Within r2SCAN meta-GGA, the samarium telluride Sm2Te3 (space group Pnma) (remark: 4f levels left out) is found to have a calculated band gap of 0.22 eV. When it is measured, the band gap is 0.7 eV.
NaMnCl4 (space group P2/c) was studied in HSE06 hybrid DFT, where its calculated band gap equals 2.57 eV.
Within r2SCAN meta-GGA, the Ta-Ru compound Ta4Ru (space group I4/m) is found to have a calculated band gap of 0.00 eV.
Within r2SCAN+rVV10, the praseodymium scandium sulfide PrScS3 (space group Pnma) (remark: 4f levels left out) is found to have a calculated band gap of 2.17 eV.
Within HSE06 hybrid DFT, the bismuth tin oxide Bi2SnO5 (space group Pnma) is found to have a calculated band gap of 2.40 eV.
AgHg2GaTe4 (space group I-42m) was studied in HSE06 hybrid DFT, where its calculated band gap equals 0.60 eV.
Cu2ZnSiTe2S2 (space group C2) was studied in an optimally tuned hybrid with spin-orbit coupling, where its calculated band gap equals 1.84 eV.
Within HSE06 hybrid DFT, Sr3TeO6 (space group P21/c) is found to have a calculated band gap of 5.15 eV.
Within HSE06 hybrid DFT, Ca5Si2N6 (space group C2/c) is found to have a calculated band gap of 3.34 eV.
Within r2SCAN meta-GGA, the Y-Au compound Y5Au2 (space group C2/c) is found to have a calculated band gap of 0.00 eV.
the rubidium lithium selenide RbLiSe (space group P4/nmm) was studied in HSE06 hybrid DFT, where its calculated band gap equals 3.38 eV.
Within HSE06 hybrid DFT, Pb2YSbO6 (space group C2/c) is found to have a calculated band gap of 3.92 eV.